1. Si4C [Cm]: r²SCAN theoretical band gap 0.00 eV [measured: Si0.8C0.2 (alloy, amorphous): band gap 2.0 eV (film, plasma-deposited from SiH4 and C2H4)]
2. RuWCN [P63mc]: GGA-PBEsol density of states within about 0.2 eV of the Fermi level 0.643 states/eV per atom
3. MnBiS2Cl [C2/m], +3% biaxial strain in the (001) plane: GGA-PBEsol electron effective mass 0.57 m_e
4. VSiO4 [I41md]: LDA formation energy -3.02 eV/atom
5. ZnBi2Te4, freestanding sheet, in-plane ε_xx = ε_yy = +1.2%: revPBE ionization potential 5.13 eV
6. Li2NbAsO6 [R3], +3% uniaxial strain parallel to [0001]: GGA-PBEsol theoretical band gap 2.90 eV
7. AlGaHfMoO8 [Cm]: HSE06@PBE theoretical band gap 3.50 eV
8. ordered Ge0.2Si0.8 [C2/m], +2% uniaxial strain parallel to [010]: SevenNet-l3i5 (machine-learned potential) volume 21.2 Å³/atom
9. anatase HfO2: vdW-DF electron effective mass 0.64 m_e
10. RuNi [R-3m]: LDA volume 11.8 Å³/atom
11. YN [P63/mmc]: MACE-MPA-0 (machine-learned potential) volume 17.4 Å³/atom [measured: YN (Fm-3m): volume 14.65 Å³/atom (diffraction)]
12. wurtzite CdS [P63mc]: HSE theoretical smallest direct gap 2.297 eV [measured: band gap 2.42 eV (bulk)]